Compound; Space group; Case; lab value; Theory; Remark; Result
AlB2-type chromium diboride; -; -; -; GGA-PBE; not the ground state; magnetic moment per atom 0.19 Bohr magnetons per atom
Cd₂SeTe; P4̄m2; (001) biaxial strain, ε = -1.6%; -; bond-order (force field); -; "E_strain 2.424 meV per atom; ⟨σ∥⟩ (tension positive) -0.839 GPa"
Ga₂Ni₂Sn; P4/mbm; -; -; SevenNet-0 (machine-learned potential); -; B0 120 GPa
Sc₆FeSb₂; P6̄2m; (0001) biaxial strain, ε = -2%; unstrained Sc6FeSb2 (P-62m): volume = 21.81 Å³/atom (diffraction); GGA-PBEsol; -; V/N 20.7 Å3/atom
HgZnAl6; P4/mmm; +2.4% biaxial strain in the (110) plane; -; r²SCAN; -; ε⊥ (normal to the (110) plane) -2.681 %
ReNi₂Zn; Pmmm; -; -; GGA-PBE; -; min. optical phonon freq. at Γ (imag. as negative) 93.18 cm-1
Hf2ZrGe3N8; P1; -; -; MACE-MPA-0 (machine-learned potential); -; "isotropic shear modulus μ (Hill approximation) 49.36 GPa; polycrystalline Young's modulus (Hill) 129.2 GPa; νH 0.309; polycrystalline longitudinal sound velocity 4.961 km/s; polycrystalline shear wave velocity 2.609 km/s; θD from elastic constants 372.0 K"
ScBiFe2O6; R3; -; -; HSE; -; "calculated direct gap Eg,dir 3.008 eV; largest local spin magnetic moment μ_spin 4.136 μ_B"